1. BaRuAsO6 (P312): DFT (PBEsol) (remark: not the ground state) V/N 14 Å^3/atom
2. TaGeAs (No. 107): TM V/N 16 Å^3/atom
3. ZnGe4O9 (No. 5): DFT (PBEsol) V/N 12 Å^3/atom
4. LaGaSe2 (No. 31): hybrid DFT (HSE06) V/N 25 Å^3/atom
5. AlB3SbAs3 (No. 6): DFT (PBEsol) V/N 17 Å^3/atom
6. V2Pb (I4/mmm): DFT (r2SCAN) V/N 17 Å^3/atom
7. cubic titanium disulfide (No. 227): GFN1-xTB (tight binding) V/N 19 Å^3/atom [lab value: TiS2 (C2/m): volume = 39.12 Å³/atom (diffraction)]
8. YLu2F3Br6 (No. 12): r2SCAN+D3(BJ) V/N 28 Å^3/atom